First-principles data

Stillinger-Weber (force field) predicts that ordered ZnS$_{0.75}$Se$_{0.25}$ (Pmn2$_1$) has a cell volume per atom of 20.8 Å³/atom. LDA predicts that NaH (P6$_3$/mmc) has a cell volume per atom of 13.0 Å³/atom. Measurements on NaH (Fm-3m) find a volume of 14.53 Å³/atom (diffraction). PET-OMAD-S (machine-learned potential) gives SnHfSiGeO$_7$ (P1) (under uniaxial strain of -1.2% in the [001] direction) a cell volume per atom of 13.0 Å³/atom. AM05 gives SrPdSi$_3$ (I4mm) a cell volume per atom of 18.2 Å³/atom.